DFT results

We ran DFT (PBEsol) on the (010) facet of Ga3As2Sb (Imm2) (slab thickness = 6.2 Å) and found that its calculated band gap is 0.00 eV.
We ran PBE+D3(BJ) on an isolated sheet of ZrSnSe2S2 (P2/m) (2-layer slab) and found that its calculated band gap is 0.00 eV.
We ran HSE06@PBE on Sr2SeS (P4/mmm) and found that its calculated band gap is 3.34 eV.
We ran SCAN on Al3GaP4 (Pm) and found that its calculated band gap is 1.92 eV.
When intermetallic Zr3TiPd4Sn4 (P-43m) is calculated with RPBE, the calculated band gap is 0.51 eV.
We ran PW91 on the (100) facet of scandium aluminum nitride Sc5AlN6 (C2/m) (slab thickness = 20.1 Å) (remark: doubtful: the gap is so narrow that the bands may be crossed or inverted) and found that its calculated band gap is 0.09 eV.
We ran DFT (PBE) on the (010) facet of chromium nickel telluride CrNiTe2 (Imm2) (slab thickness = 11.4 Å) and found that its calculated band gap is 0.00 eV.
We ran HSE06@PBE on the (010) facet of lithium tantalum niobium oxide Li2TaNbO6 (Amm2) (slab thickness = 13.1 Å) and found that its calculated band gap is 5.40 eV.
When the barium cobalt oxide BaCoO2 (P3121) is calculated with DFT (r2SCAN), the calculated band gap is 0.00 eV.
We ran DFT (r2SCAN) on the (11-20) facet of Al2NP (R3m) (slab thickness = 6.9 Å) and found that its calculated band gap is 1.80 eV.
When the magnesium zinc selenide MgZnSe2 (P3m1) is calculated with HSE06@PBE, the calculated band gap is 2.64 eV.
When Li4H8O4Br3Cl (Pm) is calculated with PBE+D2, the calculated band gap is 4.71 eV.
We ran hybrid DFT (HSE06) on the (11-20) facet of Ga3PAsSb (P3m1) (slab thickness = 6.1 Å) and found that its calculated band gap is 0.77 eV.
Experiment gives CoFe (phase not stated) a band gap of 0 eV (metallic, no gap). When intermetallic CoFe (Pm-3m) is calculated with revPBE, the calculated band gap is 0.00 eV.
As measured, ZnO (wurtzite, P63mc) has a band gap of 3.37 eV. When rock-salt zinc oxide is calculated with HSE06@PBE, the calculated band gap is 2.71 eV.
We ran GLLB-SC on Al2GaP2As (Imm2) and found that its calculated band gap is 2.47 eV.
We ran r2SCAN+rVV10 on Cr2In (I4/mmm) and found that its calculated band gap is 0.00 eV.
We ran PBE0 on the (11-20) surface of InGa2PAs2 (P3m1) (4.1 Å film) and found that its calculated band gap is 2.99 eV.
When AgCuS (room-temperature orthorhombic (beta), Cmc21) is measured, the band gap is 1.25 eV (powder, 300 K, diffuse reflectance). We ran DFT (r2SCAN) on AgCuS (Cmcm) and found that its calculated band gap is 0.38 eV.
We ran HSE06@PBE on the indium gallium aluminum arsenide In2Ga2AlAs5 (Cm) and found that its calculated band gap is 0.99 eV.
As measured, bulk HfRh3 (Cu3Au type, Pm-3m) has a band gap of 0 eV (a metal, no gap). When the (111) facet of intermetallic HfRh3 (Pm-3m) (slab thickness = 6.7 Å) is calculated with DFT (r2SCAN), the calculated band gap is 0.00 eV.
We ran HSE06+D3(BJ) on an isolated sheet of Al6Te2SSe3 and found that its calculated band gap is 2.69 eV.
When a (110)-oriented slab of BaS (barium sulfide) (film thickness ~11 Å) is calculated with HSE06@PBE, the calculated band gap is 2.59 eV.
When Ga3PAs2 (Imm2) is calculated with PBE0@PBE, the calculated band gap is 2.03 eV.